AgAuLa₄Rh₄ in C2/m | PBEsol | volume: 23 Å^3/atom
Ni₆TiV in Cmmm | PBEsol | volume: 11 Å^3/atom
CdHg₅Se₃Te₃ in P3m1 | SG4 | volume: 32 Å^3/atom
Se₆Sn₂Zr in R3̄, under biaxial strain of -1.2% in the (0001) plane | HSE06+D3(BJ) | volume: 24 Å^3/atom
Co₂MoTa₃ in Fmm2 | PBEsol | volume: 15 Å^3/atom
As₂Ga₃P in Imm2 | GFN1-xTB (tight binding) | volume: 23 Å^3/atom
Hg₂MgSe₅Zn₂ in I4̄m2 | HSE06 | volume: 26 Å^3/atom
Ba₂GeRh₂Si₅ in Amm2 | HSE06 | volume: 19 Å^3/atom
Cs3AuO in Pm-3m | BLYP+D3(BJ) | volume: 37 Å^3/atom; vs lab value: Cs3AuO (P63/mmc): volume 37.49 Å³/atom (diffraction)
LuMgNO in P4/mmm | TM | volume: 12 Å^3/atom
Au₂HgSe₄Si in I4̄2m | r2SCAN | volume: 26 Å^3/atom
AuSi2P3 in Imm2 | r2SCAN | volume: 19 Å^3/atom